First-principles data

crystal	symmetry	method	remark	result	measured
Ba2Ni3F15	P1	r2SCAN+U	the magnetic order is undecided	max. atomic moment 0.93 Bohr magnetons; J_s 0.04 T; energy advantage of parallel spin alignment over the best alternative arrangement 0.0 meV per magnetic atom	-
rhombohedral ScHf₂Ni₉	R-3m, #166	r2SCAN	the magnetic order is undecided	max. atomic moment 0.09 Bohr magnetons; J_s 0.03 T; magnitude of the spin polarization at the Fermi level 69 %; energy advantage of parallel spin alignment over the best alternative arrangement 1 meV per magnetic atom	-
tetragonal CaMnNH	P4/nmm, #129	r2SCAN+rVV10	-	max. atomic moment 3.20 Bohr magnetons; J_s 0.00 T; energy advantage of parallel spin alignment over the best alternative arrangement -638.1 meV per magnetic atom	-
rhombohedral NaOsO₃	R-3, #148	r2SCAN+rVV10	-	max. atomic moment 1.18 Bohr magnetons; J_s 0.00 T	NaOsO3 (perovskite, Pnma): ordered moment 1 μB (for Os)
orthorhombic Ta₄Co₃B₂	Cmmm, #65	PBE	-	max. atomic moment 0.67 Bohr magnetons; J_s 0.00 T; magnitude of the spin polarization at the Fermi level 0.0 %; energy advantage of parallel spin alignment over the best alternative arrangement -5 meV per magnetic atom	-
ScVIr5B3	Cmmm	PBE	-	max. atomic moment 1.39 Bohr magnetons; J_s 0.00 T; magnitude of the spin polarization at the Fermi level 0.0 %; energy advantage of parallel spin alignment over the best alternative arrangement -36 meV per magnetic atom	-
Co3F8	Cmmm	r2SCAN	-	max. atomic moment 2.95 Bohr magnetons; J_s 0.00 T; magnitude of the spin polarization at the Fermi level 0.0 %; energy advantage of parallel spin alignment over the best alternative arrangement -3 meV per magnetic atom	-
tetragonal TlFe₄S₄	I4/mmm, #139	r2SCAN+rVV10	-	max. atomic moment 2.77 Bohr magnetons; J_s 0.00 T; magnitude of the spin polarization at the Fermi level 0.0 %; energy advantage of parallel spin alignment over the best alternative arrangement -155 meV per magnetic atom	-
monoclinic Cs₂CoFeO₆	Pm, #6	r2SCAN+U	-	max. atomic moment 2.63 Bohr magnetons; J_s 0.00 T; energy advantage of parallel spin alignment over the best alternative arrangement -1 meV per magnetic atom	-
hexagonal CaCoOS	P6₃mc, #186	r2SCAN	-	max. atomic moment 2.16 Bohr magnetons; J_s 0.00 T; energy advantage of parallel spin alignment over the best alternative arrangement -36 meV per magnetic atom	ordered moment 2.72 μB (for Co, 8 K, neutron powder diffraction)
tetragonal Rb₂TaF₆	I4/mmm, #139	r2SCAN+rVV10	the magnetic order is undecided	max. atomic moment 0.38 Bohr magnetons; J_s 0.00 T; energy advantage of parallel spin alignment over the best alternative arrangement -1 meV per magnetic atom	-
K2NaNiF6	Fm-3m	r2SCAN	the magnetic order is undecided	max. atomic moment 0.83 Bohr magnetons; J_s 0.00 T; energy advantage of parallel spin alignment over the best alternative arrangement 0.0 meV per magnetic atom	-
cubic Cs₂KMoCl₆	Fm-3m, #225	r2SCAN+U+rVV10	-	max. atomic moment 2.14 Bohr magnetons; J_s 0.00 T; energy advantage of parallel spin alignment over the best alternative arrangement -2 meV per magnetic atom	-
tetragonal CoTeO₂F₂	I4₁md, #109	r2SCAN	-	max. atomic moment 2.58 Bohr magnetons; J_s 0.00 T; energy advantage of parallel spin alignment over the best alternative arrangement -21 meV per magnetic atom	-
tetragonal NiTaReO₆	P4₂nm, #102	r2SCAN	-	max. atomic moment 1.56 Bohr magnetons; J_s 0.00 T; magnitude of the spin polarization at the Fermi level 100 %	-
trigonal Gd₄Cd₂As₅	P-3m1, #164	r2SCAN	-	max. atomic moment 7.05 Bohr magnetons; J_s 0.00 T; magnitude of the spin polarization at the Fermi level 0.0 %; energy advantage of parallel spin alignment over the best alternative arrangement -7 meV per magnetic atom	-